First-principles data

| formula | symmetry | system | theory | remark | result | experiment |
|---|---|---|---|---|---|---|
| SrMnSb2 | P4/nmm | - | r2SCAN meta-GGA | not the ground state | lattice constant a 4.430 Å; lattice constant c 11.78 Å | - |
| laurionite-type BaHOI | - | substitutional yttrium on the barium site, on 1 of 8 sublattice sites | r2SCAN meta-GGA | - | lattice constant a 8.053 Å; lattice constant b 4.485 Å; lattice constant c 11.03 Å; mean distance from the doped site to its 3 nearest neighbours 2.264 Å; change in volume per atom -2.165 % | - |
| stannite Cu2HgSnSe4 | - | substitutional manganese on the copper site, on 1 of 8 sublattice sites | r2SCAN meta-GGA | - | lattice constant a 5.912 Å; lattice constant c 11.53 Å; mean distance from the doped site to its 4 nearest neighbours 2.537 Å; change in volume per atom 2.002 % | - |
| tetragonal Al2 O7 Sm2 Sr1 | I4/mmm, no. 139 | - | DFT (PBEsol) | - | lattice constant a 3.707 Å; lattice constant c 19.72 Å | a = 3.716, c = 19.876 Å (Ruddlesden-Popper n=2) |
| Sr8ZnBi5 | I-4 | - | r2SCAN meta-GGA | - | lattice constant a 10.17 Å; lattice constant c 10.18 Å | - |
| trigonal Pt1 Rh1 Sr6 | P-31c, no. 163 | substitutional silver on the platinum site, on 1 of 4 sublattice sites | r2SCAN meta-GGA | - | lattice constant a 7.390 Å; lattice constant c 14.31 Å; mean distance from the doped site to its 6 nearest neighbours 3.186 Å; change in volume per atom 1.491 % | - |
| Ta2GaC MAX phase | P63/mmc | - | r2SCAN meta-GGA | - | lattice constant a 3.105 Å; lattice constant c 13.57 Å | a = 3.104, c = 13.57 Å (cell quoted from ICSD 617926) |
| TiAl3-type Pd3In | - | substitutional scandium on the palladium site (site 2 of 2), on 1 of 24 sublattice sites | r2SCAN meta-GGA | - | lattice constant a 4.082 Å; lattice constant c 7.763 Å; mean distance from the doped site to its 12 nearest neighbours 2.842 Å; change in volume per atom 1.216 % | - |